Sc3TaC2 in R-3m, rhombohedral / r²SCAN / mean atomic volume: 16.3 A^3/atom
wulfenite (lead(II) molybdate) in I4_1/a, tetragonal / HSE06 / mean atomic volume: 15.2 A^3/atom; vs experiment: volume 14.88 Å³/atom (diffraction)
Pb2B2O5 in C2/c, monoclinic / r²SCAN / formation energy from the elements: -1.83 eV per atom
barium samarium tantalate in R-3, rhombohedral / r²SCAN (remark: without LO-TO splitting) / ω_max(Γ): 807 cm-1
YAlAc2O6 in Fm-3m, cubic / HSE06 / calculated electronic band gap: 4.89 eV
rubidium metaborate in Fd-3m, cubic / r²SCAN / high-frequency dielectric constant ε∞: 3.19 / min. optical phonon freq.: 172 cm-1 / highest zone-centre vibrational frequency including the LO shift: 985 cm-1 / spectral width with ε′ < 0 between 770 and 1250 cm⁻¹: 111 cm-1
In3Te4 in R-3m / r²SCAN+rVV10, from the optical spectrum / plasma frequency of the Drude term: 3.20 eV
Dy4Ge3S12 in R3c, rhombohedral / r²SCAN (remark: 4f levels left out) / calculated electronic band gap: 2.36 eV
YbCu2Si2 in I4/mmm, tetragonal / r²SCAN / formation energy from the elements: -0.54 eV per atom
Heusler ScCu2Al / anisotropic Eliashberg theory in r²SCAN / superconducting transition temperature from anisotropic Eliashberg theory with the r2SCAN functional: 0.0 K
Pt3Ge2 in Cmcm, orthorhombic / r²SCAN / width of the spectral range with hyperbolic behavior: 0.00 eV / chroma C*: 4 / L*: 78 / CIELAB a*: 2 / colour coordinate b*: 4 / smallest principal value of ħω_p: 4.48 eV
La2Ni2In in Cmmm, orthorhombic / r²SCAN / magnetic moment per atom: 0.00 μB/atom
LaOsH8 in I-4m2 / PBEsol / magnetic moment per atom: 0.00 μB/atom
Te7O12F4 in C2, monoclinic / r²SCAN / high-frequency dielectric constant ε∞: 4.22
HgAsS3 in P-1 / r²SCAN+rVV10 / D_calc: 5.25 g/cm^3 / energy above the convex hull of competing phases: 51 meV/atom / cohesion energy: 2.72 eV per atom
CaIrSi3 in I4mm / r²SCAN / mean atomic volume: 17.3 A^3/atom
CsP4N7 in Pnma, orthorhombic / r²SCAN+rVV10 / magnetic moment per atom: 0.00 μB/atom
Sr2PbO2(SO4) in Cmc2_1, orthorhombic / r²SCAN / mean atomic volume: 16.9 A^3/atom
lithium orthotellurate in R-3, rhombohedral / r²SCAN+rVV10 / min ω_opt(Γ): 149 cm-1 / highest zone-centre vibrational frequency including the LO shift: 773 cm-1
GeF3 in R-3, rhombohedral / DD-r²SCANH with spin-orbit coupling / energy by which the lowest direct gap exceeds the band gap with the DD-r2SCANH functional: 0.17 eV
Na2SnTeO6 in R-3, rhombohedral / HSE06 / calculated smallest valence-to-conduction band separation at the same k-point: 2.86 eV / D_calc: 5.61 g/cm^3
SrCu in P6_3/mmc, hexagonal / vdW-DF-cx / D_calc: 4.18 g/cm^3 / energy above the convex hull of competing phases: -27 meV/atom / density of states at the Fermi level: 0.57 per eV per atom
NaBaRhH6 in F-43m, cubic / r²SCAN, for one domain at 0 K / absolute c-axis piezoelectric strain coefficient d33: 0.0 pC/N
CsZnSb2 in P21/c / r²SCAN / mean atomic volume: 37.6 A^3/atom
GaAlS2 in P3m1, trigonal, temperature: 300, bands: hse06, carriers: holes, doping: 19 / AMSET (r²SCAN's bands fitted to HSE06's, with spin-orbit coupling) / S (AMSET, p = 10¹⁹ cm⁻³, T = 300 K): 308 μV/K / (S²σ)_max for hole doping (AMSET, T = 300 K): 8.9 μW/(cm K²) / p-type zT_max at 300 K for an assumed κ_lat: 0.23
rock-salt scandium monoantimonide, wavelength: 633, thickness: 10 / r²SCAN+rVV10 / chroma C*: 1 / flat-surface solar absorptance: 55 % / T_vis (daylight, 10 nm thick film): 29 % / width of the spectral range with hyperbolic behavior: 0.00 eV / polarization contrast in reflectance at 633 nm: 0 points
NaHfReH6 in F-43m, cubic / r²SCAN / D_calc: 8.59 g/cm^3 / energy above the convex hull of competing phases: 11 meV/atom / cohesion energy: 3.56 eV per atom
Hf5N4Se4 in P2/m, temperature: 300 / Boltzmann equation in PET-MAD, on a structure that the potential relaxed and DFT didn't / wave-like tunneling fraction of κL at 300 K from the Boltzmann transport equation with a machine learning potential: 2 % / fractional four-phonon scattering rate Γ4/Γ_tot of heat-carrying phonons at 300 K from the Boltzmann transport equation (BTE) using an ML interatomic potential: 5 % / MLIP-BTE mean free path Λ50 at 50% thermal conductivity accumulation at 300 K: 35.6 nm
TlLuS2 in R-3m, rhombohedral / HSE06 / calculated smallest valence-to-conduction band separation at the same k-point: 3.24 eV
Pb2ThGe2O8 in R-3m, rhombohedral / r²SCAN+rVV10 / mean atomic volume: 14.0 A^3/atom
Hg2WTe2O8 in P-1, triclinic / HSE06 / formation energy from the elements: -1.14 eV per atom
PbBOF3 in P2_1, monoclinic / r²SCAN / formation energy from the elements: -2.71 eV per atom